First-principles data

Calculations on TmTlTe2 in R-3m, No. 166 with the Hubbard-I limit (on PBEsol, with multiplets scaled to measurement) yield a valence of the f ion in the Hubbard-I limit of 3 and a Hubbard-I excitation energy for fⁿ → fⁿ⁺¹ + valence-band hole of 2.0 eV.